Simulation summary

[PBEsol] Cd2SnO4 (Pbam), +2.4% shear strain between [001] and [010] (remark: without LO-TO splitting): highest optical phonon frequency at Γ = 588 1/cm
[GFN1-xTB (tight binding)] rock-salt titanium carbide, +2% [111] uniaxial strain (remark: without LO-TO splitting): highest optical phonon frequency at Γ = 376 1/cm
[r2SCAN] PbCr2O6 (P-31m): D_calc = 6.226 g/cm³, mean distance to the closest neighbouring atom = 1.919 Å, unit-cell edge length a = 4.977 Å, lattice constant c = 5.063 Å, average distance from the Cr site to its 6 nearest neighbors = 1.853 Å
[r2SCAN] CuNiP (F-43m): average volume per atom = 13 Å^3/atom
[r2SCAN] AcAgKScSe4 (P2/m): average volume per atom = 27 Å^3/atom
[PBEsol] NiPdV4 (Cmmm), biaxial ε∥ = +1.5%, (001) plane: DOS near EF (about ±0.2 eV) = 1.066 states/eV per atom, strain energy = 2.837 meV/atom, avg. in-plane stress (+ = tension) = 2.359 GPa
[PBEsol] Al2As7Ga2In3 (R3m): lowest optical phonon frequency at Γ (imaginary shown as negative) = 28.26 1/cm, average lattice thermal conductivity at 300 K = 13.98 W/m-K, lattice contribution to the thermal conductivity normal to the c axis at 300 K = 16.48 W/m-K, lattice thermal conductivity parallel to c (300 K) = 8.967 W/m-K, Tr(κL)/3 at 300 K with zero isotopic mass variance = 14.03 W/m-K
[r2SCAN] PdSn (Pnma): lowest optical phonon frequency at Γ (imaginary shown as negative) = 63.64 1/cm
[SOGGA] NiRhZn2 (P4/mmm): average volume per atom = 12 Å^3/atom
[r2SCAN] Al2GaN3 (Imm2), external pressure of 9 GPa: calculated Eg = 3.9 eV [expt.: Al2GaN3 (alloy, P63mc): band gap 4.87 eV (film, optical transmittance and reflectance)]
[r²SCAN+SOC] TeTi2 (P63/mmc): formation enthalpy = -0.3 eV atom⁻¹
[r2SCAN] polar orthorhombic zirconia, shear strain of +1.2% between the [001] and [010] directions: total (electronic + ionic) dielectric constant = 26 [expt.: unstrained ZrO2 (phase not stated): static permittivity 25 (approximate value)]
[rVV10] Br4OTlW (C2/m), biaxial ε∥ = +1.6%, (100) plane: DOS near EF (about ±0.2 eV) = 0.916 states/eV per atom, avg. in-plane stress (+ = tension) = 2.028 GPa
[SevenNet-0 (machine-learned potential)] copper (Fm-3m), shear strain of +5.4% between the [001] and [110] directions: strain energy = 5.521 meV/atom, shear stress = 2.826 GPa
[LDA] Al2As6BGa3 (P3m1), biaxial ε∥ = -0.8%, (0001) plane: average volume per atom = 21 Å^3/atom
[HSE06+D3(BJ)] 1T-niobium diselenide (P-3m1), shear strain of +3.6% between the [11-20] and [0001] directions: DOS near EF (about ±0.2 eV) = 0.418 states/eV per atom, mean magnitude of the group velocity on the Fermi surface = 6.451 10⁵ m/s, strain energy = 2.706 meV/atom, shear stress = 1.169 GPa
[PBEsol] O4WY (Cmmm) (remark: doubtful: a missing or small moment may come from starting with too little spin, or none): DOS near EF (about ±0.2 eV) = 0.424 states/eV per atom
[PBEsol] CsY2TlSe4 (P-6m2), -1% uniaxial strain along [0001]: average volume per atom = 29 Å^3/atom
[HSE06] chalcostibite copper antimony disulfide, -1.5% [100] uniaxial strain: calculated Eg = 1.6 eV [expt.: unstrained CuSbS2 (Pnma): band gap 1.5 eV]
[r²SCAN+SOC] anti-NiAs-type rhodium monoboride: DOS near EF (about ±0.2 eV) = 0.122 states/eV per atom
[DD-r²SCANH+SOC] PbO (Pnma), at 3 GPa: calculated direct gap Eg,dir = 2.603 eV [expt.: PbO (P4/nmm) at ambient pressure: smallest direct gap 2.84 eV (300 K, optical absorption)]
[PET-MAD-S 1.6 (machine-learned potential)] L21 AlNbRu2 (remark: without LO-TO splitting): highest optical phonon frequency at Γ = 291 1/cm
[SG4] Cd4HgS4Se (R3m): average volume per atom = 26 Å^3/atom
[PBEsol] Ta2TiSi2C5 (P3m1): DOS near EF (about ±0.2 eV) = 0.347 states/eV per atom